{"formula": "Mg8Pd2Sn3", "sg": "Cmmm, orthorhombic", "xc": "GGA-PBEsol", "remark": "without LO-TO splitting", "maximum zone-center phonon frequency (no LO-TO splitting) [cm^-1]": 317}
{"formula": "L12 Fe3Ge", "xc": "PET-OMat-S (machine-learned potential)", "cell volume per atom [Å^3/atom]": 12.0, "experiment": "Fe3Ge (P63/mmc): volume = 12.21 Å³/atom (diffraction)"}
{"formula": "HfAuCuIn", "sg": "F-43m", "case": "(110) surface, 4.6 Å film", "xc": "optB88-vdW", "remark": "doubtful: it includes the strain energy of another functional's geometry", "surface energy per unit area [J/m2]": 1.14}
{"formula": "Sc2Al4As5Se", "sg": "C2", "xc": "GGA-PBEsol", "bulk modulus K [GPa]": 86}
{"formula": "Ag3In(100) surface", "sg": "Pmmn, orthorhombic", "case": "thickness t = 9.4 Å", "xc": "DFT-LDA", "work function Φ [eV]": 4.78}
{"formula": "SnGe3S2Te2", "sg": "Pm", "case": "Pb substituting for Ge (next to 1 S), 1 in 12", "xc": "PET-OMAD-S (machine-learned potential)", "energy of substitution [eV]": -0.45}
{"formula": "Zr3N4(11-20) surface", "sg": "R-3m, rhombohedral", "case": "thickness t = 3.4 Å", "xc": "r²SCAN", "theoretical bandgap energy [eV]": 1.50, "experiment": "bulk Zr3N4 (cubic Th3P4 type, I-43d): band gap = 1.6 eV (direct; spectroscopy combined with theory, soft X-ray spectroscopy)"}
{"formula": "4H-SiC", "sg": "P63mc", "xc": "HSE", "theoretical largest spacing between adjacent energy levels near the Fermi level [eV]": 3.196, "theoretical energy separation between the highest filled and lowest empty states [eV]": 3.196, "experiment": "band gap = 3.2 eV (4H, indirect)"}
{"formula": "MgCdZnSe3", "sg": "Cm", "case": "Cu substituting for Zn, 1 in 6", "xc": "r²SCAN", "net μ_spin per cell [Bohr magnetons]": 1, "largest atomic spin magnetic moment [Bohr magnetons]": 0.391}
{"formula": "Y3Zn2Ga", "sg": "P-3m1, trigonal", "case": "neutral V_Zn defect, relative to the pure elements, supercell of 36 atoms", "xc": "GGA-PBEsol", "ΔEf [eV]": 1.33}
{"formula": "CsAgTeCl6", "sg": "P312, trigonal", "xc": "GGA-PBEsol", "cell volume per atom [Å^3/atom]": 34.6}
{"formula": "Ca2Mn2VO8", "sg": "C2", "xc": "HSE", "cell volume per atom [Å^3/atom]": 11.6}
{"formula": "PbAt2", "sg": "P63mc", "case": "sheet, 4 layers", "xc": "r2SCAN+rVV10", "electron effective mass m* [m0]": 0.18}
{"formula": "ZnMoF6", "sg": "C2/m, monoclinic", "case": "free-standing 2D crystal, number of layers: 2", "xc": "HSE03", "valence band maximum below the vacuum level [eV]": 7.63}
{"formula": "HfMoSn3Se10", "sg": "Cm, monoclinic", "xc": "TM", "electronic DOS in a window of about ±0.4 eV centered on the Fermi energy [states/eV per atom]": 0.335}
{"formula": "Bi2Sb4S2Te7", "sg": "P3m1, trigonal", "case": "neutral V_Bi defect (next to 6 Te), periodic cell with 45 atoms", "xc": "DFT-LDA", "theoretical energy separation between the highest filled and lowest empty states [eV]": 0.000}